First-principles data

cubic Rb<sub>2</sub>TeBr<sub>6</sub> by hybrid DFT (HSE06) → theoretical smallest direct gap 2.92 eV
GdPd<sub>3</sub> (Pm-3m, No. 221) by r²SCANh → cell parameter a 4.110 angstrom [measured: a = 4.08 Å (diffraction)]
V<sub>5</sub>Ge<sub>3</sub> (I4/mcm, No. 140) by r²SCAN+D4 → atomic volume 13.7 Å3/atom [measured: V5Ge3 (P63/mcm): volume = 14.23 Å³/atom (diffraction)]
rock-salt YS (Fm-3m, No. 225) by r²SCAN+D4 → longitudinal wave velocity v<sub>l</sub> 5.92 km/s, transverse sound velocity 3.21 km/s, Debye temperature θ<sub>D</sub> 366 K [measured: longitudinal speed of sound = 5.794 km/s (single crystal, isotropic average of ultrasonic single-crystal elastic constants), transverse speed of sound = 3181 m/s (NaCl type, polycrystal), Debye temperature = 358 K (single crystal, calorimetric, low-temperature specific heat)]